## Au, +1.5% biaxial strain in the (111) plane
DFT-r2SCAN results
in-plane ρλ product: 8.589 10⁻¹⁶ Ω m²
product of resistivity and electron mean free path along the c direction: 8.465 10⁻¹⁶ Ω m²

## LuTa$_2$Ru$_3$ [P4/mmm, #123]
DFT-PBEsol results
in-plane ρλ product: 10.88 10⁻¹⁶ Ω m²
product of resistivity and electron mean free path along the c direction: 22.40 10⁻¹⁶ Ω m²
Hill-averaged Poisson ratio: 0.344
longitudinal sound velocity v$_l$ (polycrystalline): 4.605 km s⁻¹
isotropic aggregate V$_S$: 2.244 km s⁻¹
Debye characteristic temperature from elastic data: 296.4 K

## ScHfIr$_2$ [P4/mmm, #123]
DFT-PBEsol results
in-plane ρλ product: 19.98 10⁻¹⁶ Ω m²
product of resistivity and electron mean free path along the c direction: 6.345 10⁻¹⁶ Ω m²

## PtAl [P4/nmm, #129]
optB86b-vdW results
in-plane ρλ product: 9.354 10⁻¹⁶ Ω m²
product of resistivity and electron mean free path along the c direction: 10.90 10⁻¹⁶ Ω m²

## YGeS [P4/nmm, #129]
DFT-PBEsol results
in-plane ρλ product: 10.79 10⁻¹⁶ Ω m²
product of resistivity and electron mean free path along the c direction: 123.9 10⁻¹⁶ Ω m²
Hill-averaged Poisson ratio: 0.244
longitudinal sound velocity v$_l$ (polycrystalline): 5.486 km s⁻¹
isotropic aggregate V$_S$: 3.191 km s⁻¹
Debye characteristic temperature from elastic data: 387.1 K

## TaPtSi [P63mc]
DFT-PBEsol results
in-plane ρλ product: 12.47 10⁻¹⁶ Ω m²
product of resistivity and electron mean free path along the c direction: 15.31 10⁻¹⁶ Ω m²
Hill-averaged Poisson ratio: 0.362
longitudinal sound velocity v$_l$ (polycrystalline): 4.501 km s⁻¹
isotropic aggregate V$_S$: 2.094 km s⁻¹
Debye characteristic temperature from elastic data: 283.7 K
measured: TaPtSi (Pnma): Debye temperature 318 K (polycrystal, calorimetric, low-temperature specific heat)

## Pd, -0.8% uniaxial strain along [111]
BLYP results
in-plane ρλ product: 5.046 10⁻¹⁶ Ω m²
product of resistivity and electron mean free path along the c direction: 4.520 10⁻¹⁶ Ω m²
strain energy: 0.271 meV per atom
stress along the uniaxial loading direction (positive for tension): -0.806 GPa

## ScHfZr$_2$N [P4/mmm, #123]
DFT-PBEsol results
in-plane ρλ product: 11.54 10⁻¹⁶ Ω m²
product of resistivity and electron mean free path along the c direction: 15.22 10⁻¹⁶ Ω m²
Hill-averaged Poisson ratio: 0.267
longitudinal sound velocity v$_l$ (polycrystalline): 5.553 km s⁻¹
isotropic aggregate V$_S$: 3.130 km s⁻¹
Debye characteristic temperature from elastic data: 393.8 K